Computed values

At the PET-OMat-S (machine-learned potential) level, V2GeO4F2 (space group Pnma) (+2% biaxial strain in the (100) plane) shows a volume per atom of 12.4 A^3/atom. When unstrained V2GeO4F2 (Pnma) is measured, the volume is 11.33 Å³/atom (diffraction).
At the SevenNet-0 (machine-learned potential) level, β-Si3N4 (started as P63/m) shows a ΔE (vs. P31c phase) of -4.23 meV per atom.
At the DFT-LDA level, Tl2BiAsSnS6 (space group P3) shows an effective mass of electrons of 0.55 m_e.
According to HSE, SrBaTi2O6 (space group Fm-3m) has a calculated minimum vertical band gap of 3.215 eV. Measurements on SrBaTi2O6 (alloy, Pm-3m) find a smallest direct gap of 3.96 eV (film, optical transmittance).
At the HSE06@PBE level, ZrSnHf2Si2O12 (space group C2) shows a calculated energy band gap of 5.71 eV.
According to SCAN, RuNiSi4 (space group R-3m) (remark: doubtful: it includes the strain energy of another functional's geometry) has a formation enthalpy of -0.35 eV atom⁻¹.
According to GGA-PBEsol, L12 Pt3Fe (space group Pm-3m) has an electronic DOS in a window of about ±0.2 eV centered on the Fermi energy of 1.091 states/eV per atom, a mean Fermi velocity ⟨v_F⟩ of 3.216 10⁵ m/s, a DOS spin polarization near E_F of -37.81 % and a largest local spin magnetic moment μ_spin of 3.276 μB. Experimentally, it has an ordered moment of 3.3 μB (for Fe).
According to r²SCAN, SrGaGeH (space group P3m1) (-1% biaxial strain in the (10-10) plane) has a volume per atom of 19.0 A^3/atom.
At the RPBE level, ordered Zr0.5Ti0.5Ge (space group Amm2) (+2% biaxial strain in the (001) plane, other dimensions held) shows an electronic DOS in a window of about ±0.2 eV centered on the Fermi energy of 0.439 states/eV per atom.
According to PBE+D3(BJ), WMoS2Se2 (space group P3m1) (-1.2% biaxial strain in the (0001) plane) has a volume per atom of 18.2 A^3/atom.
According to GGA-PBE, FeSi-type RuSi has a compression modulus of 208 GPa.
At the GGA-PBE level, CaBe2Ge2-type SrPt2As2 (+0.75% uniaxial strain along [100]) shows an E_strained − E_unstrained of 0.191 meV per atom and a uniaxial stress (+ tensile, − compressive) of 0.470 GPa.
According to MACE-MPA-0 (machine-learned potential), Al3BP2As2 (space group Pmm2) has a volume per atom of 19.7 A^3/atom.
According to GGA-PBE, Pb2ZrHfO6 (space group Amm2) has an effective mass of electrons of 0.31 m_e.
At the r²SCAN level, KLiNb2O6 (space group R3m) (-1.6% biaxial strain in the (0001) plane) shows a volume per atom of 15.1 A^3/atom.
At the GGA-PBE level, WCrCN (space group I-4m2) (at 6 GPa) shows an electronic DOS in a window of about ±0.2 eV centered on the Fermi energy of 0.619 states/eV per atom, a DOS spin polarization near E_F of 17.94 % and a largest local spin magnetic moment μ_spin of 1.892 μB.